Simulation summary

With GFN1-xTB (tight binding), we obtain for iridium a volume per atom of 15.3 Å³ per atom. Measurements on it find a volume of 14.15 Å³/atom (diffraction).

Calculations on orthorhombic SnTeO<sub>4</sub> (space group No. 65) with MACE-MPA-0+D3(BJ) (machine-learned potential) (remark: without LO-TO splitting) yield a top zone-centre optical mode of 606 cm-1.

With PW91, we obtain for hexagonal LaPt<sub>5</sub> (space group No. 191) (biaxial ε<sub>∥</sub> = +3%, (0001) plane) a mean density of states in a window of roughly ±0.2 eV centred on E<sub>F</sub> of 0.676 states/eV per atom.

Calculations on Li4Fe4As3Bi (space group P4mm) (spins ferromagnetic) with PBEsol yield a mean density of states in a window of roughly ±0.4 eV centred on E<sub>F</sub> of 0.672 states/eV per atom, a spin polarization near the Fermi level of -28.32 % and a highest spin moment of any atom of 0.398 μB.

With LDA, we obtain for KAgBr2 (space group P-3m1) a calculated band gap E<sub>g</sub> of 1.95 eV.

With r²SCAN, we obtain for monoclinic zinc pyroarsenate (space group No. 12) an a-axis lattice constant of 6.652 angstrom, a unit-cell edge length b of 8.482 angstrom, a cell length c of 4.807 angstrom, a mass density of 4.963 g/cc, an average nearest-neighbor distance of 1.750 angstrom and a ∠(a, c) of the conventional cell of 104.3 °.

With Tersoff (force field), we obtain for tetragonal Ge<sub>2</sub>Si (space group No. 119) (biaxial ε<sub>∥</sub> = -1%, (110) plane) a volume per atom of 21.4 Å³ per atom.

Calculations on orthorhombic ordered Mo<sub>0.75</sub>W<sub>0.25</sub>Te<sub>2</sub> (space group No. 44) with SCAN (remark: doubtful) yield a m<sub>h</sub>* (harmonic average over directions) of 0.611 m_e.

With HSE06, we obtain for tetragonal Ba<sub>2</sub>Zn<sub>3</sub>As<sub>2</sub>O<sub>2</sub> (space group No. 139) a calculated lowest direct bandgap of 1.149 eV.

With r²SCAN, we obtain for hexagonal mercury telluride (space group No. 194) (remark: doubtful: it includes the strain energy of another functional's geometry) a total-energy difference E − E_P3221 of 113.9 meV/atom.

With SevenNet-0 (machine-learned potential), we obtain for orthorhombic KO<sub>3</sub>Cl (space group No. 62) (+4.5% shear, axes [001] and [100]) a ΔE vs. the undeformed cell of 0.756 meV/atom and a τ of 0.289 GPa.

With PET-OMAD-S (machine-learned potential), we obtain for Sr10Ge3Si3 (space group F222) (+1.5% biaxial strain in the (100) plane) a volume per atom of 32.3 Å³ per atom.

Calculations on BaScSiH (space group P-6m2) with PET-OMat-S (machine-learned potential) (remark: without LO-TO splitting) yield a top zone-centre optical mode of 746 cm-1.

With PBEsol, we obtain for orthorhombic In<sub>2</sub>Ga<sub>2</sub>P<sub>3</sub>Sb (space group No. 35) (Ima2 ordering) a calculated band gap E<sub>g</sub> of 0.00 eV.

Calculations on cubic Cs<sub>2</sub>TlBiBr<sub>6</sub> (space group No. 225) with PBE yield a volume per atom of 44.2 Å³ per atom.

With LDA, we obtain for tetragonal ZnZr<sub>2</sub> (space group No. 139) a volume per atom of 18.9 Å³ per atom.

Calculations on tetragonal Rb<sub>2</sub>Ca<sub>2</sub>AsSb (space group No. 99) (biaxial ε<sub>∥</sub> = +1%, (001) plane) with HSE06@PBE yield a calculated band gap E<sub>g</sub> of 2.09 eV.

Calculations on a 2D form of ordered Sn<sub>0.5</sub>Ge<sub>0.5</sub>Te with PBEsol (remark: doubtful) yield an electron affinity of 3.30 eV.

Calculations on a 2D form of GaHO<sub>2</sub> with r²SCAN+D3(BJ) yield an electron affinity of 2.62 eV.

With PBE, we obtain for PtIn2 (space group Fm-3m) a volume per atom of 22.9 Å³ per atom. In the lab, it shows a volume of 21.48 Å³/atom (diffraction).

Calculations on tetragonal ordered PbSn<sub>0.5</sub>Ge<sub>0.5</sub> (space group No. 115) with PBEsol yield a mean density of states in a window of roughly ±0.2 eV centred on E<sub>F</sub> of 0.203 states/eV per atom and an avg. Fermi velocity v<sub>F</sub> of 6.899 10⁵ m/s.

Calculations on TaMnSi (space group P-62m) with PET-OMat-S (machine-learned potential) yield a volume per atom of 13.8 Å³ per atom.

Calculations on monoclinic ordered PtGe<sub>0.5</sub>Si<sub>0.5</sub> (space group No. 6) with PBE yield a mass density of 13.01 g/cc, an average nearest-neighbor distance of 2.489 angstrom, an a-axis lattice constant of 6.162 angstrom, a unit-cell edge length b of 3.516 angstrom, a cell length c of 8.675 angstrom and a ∠(a, c) of the conventional cell of 90.96 °.

With r²SCAN, we obtain for cristobalite-like boron phosphate a calculated lowest direct bandgap of 8.473 eV.

With PBE+D3(BJ), we obtain for orthorhombic B<sub>2</sub>NAs (space group No. 35) (with the lattice vectors of B<sub>2</sub>NP) a mean density of states in a window of roughly ±0.2 eV centred on E<sub>F</sub> of 0.044 states/eV per atom.

With SevenNet-0 (machine-learned potential), we obtain for tetragonal HfCo<sub>4</sub>Al<sub>8</sub> (space group No. 139) a formation enthalpy of -0.55 eV per atom.

With rev-vdW-DF2, we obtain for rhombohedral LiAuReCl<sub>6</sub> (space group No. 146) an a-axis lattice constant of 6.377 angstrom, a cell length c of 17.20 angstrom, a mass density of 4.956 g/cc and an average nearest-neighbor distance of 2.397 angstrom.

With rev-vdW-DF2, we obtain for Mo2SeTe3 (space group P3m1) a volume per atom of 25.0 Å³ per atom.

With PBE, we obtain for TaHfCN (space group Pmm2) a mean density of states in a window of roughly ±0.2 eV centred on E<sub>F</sub> of 0.625 states/eV per atom.

With PBE0@PBE, we obtain for tetragonal yttrium lutetium aluminum oxide YLuAl2O6 (space group I-42m) (at 15 gigapascals) a calculated band gap E<sub>g</sub> of 6.37 eV.

With r²SCAN+D3(BJ), we obtain for hexagonal tungsten vanadium sulfide WVS4 (space group P-6m2) ((0001) plane strained biaxially by +1%) a mean density of states in a window of roughly ±0.2 eV centred on E<sub>F</sub> of 0.148 states/eV per atom, a spin polarization near the Fermi level of -61.15 % and a highest spin moment of any atom of 0.870 μB.

With PBE, we obtain for monoclinic ordered Ga<sub>0.5</sub>Al<sub>0.5</sub>N (space group No. 8) a calculated lowest direct bandgap of 2.740 eV.